| Formula | Symmetry | Theory | Result | observed |
|---|---|---|---|---|
| (211) Cs$_{3}$SbS$_{3}$ surface | P2$_{1}$3 | r2SCAN+rVV10 | surface energy 0.30 J/m² | - |
| La$_{4}$O$_{4}$Se$_{3}$ | Amm2 | r2SCAN | calculated band gap 1.83 eV | band gap = 1.89 eV (diffuse reflectance) |
| W$_{2}$Rb$_{2}$O$_{7}$ | P2$_{1}$/c | HSE06 | calculated least direct gap 4.50 eV; calculated band gap with spin-orbit coupling 3.90 eV | - |
| N$_{2}$H$_{8}$S$_{5}$ | P2$_{1}$/c | HSE06 | calculated band gap 3.16 eV | - |
| WO$_{5}$P | C2/c | r2SCAN+U | energy of formation -2.31 eV per atom | - |
| Mg$_{4}$TeS$_{3}$ | Pm$\bar{3}$m | r2SCAN | calculated band gap 2.42 eV | - |
| Ni$_{3}$Hf$_{2}$Si | P6$_{3}$/mmc | r2SCAN | energy of formation -0.66 eV per atom | - |
| PbSc₃N₂ | P6₃/mmc | r2SCAN+rVV10 | net moment 0.00 μB per atom | - |
| Ni$_{3}$Cs$_{2}$F$_{8}$ | C2/m | r2SCAN+U | shear modulus 15 GPa; Young's modulus 40 GPa | - |
| Mn$_{6}$YGe$_{6}$ | P6/mmm | r2SCAN | density 7.49 g/cm³; energy above competing phases 36 meV/atom; cohesive energy 3.88 eV/atom; states at Fermi level 0.26 per eV per atom | - |
| BaSiF$_{6}$ | R$\bar{3}$ | r2SCAN | net moment 0.00 μB per atom | - |
| (100) Na$_{2}$RbP surface | Fm$\bar{3}$m | r2SCAN+rVV10 | surface energy 0.40 J/m² | - |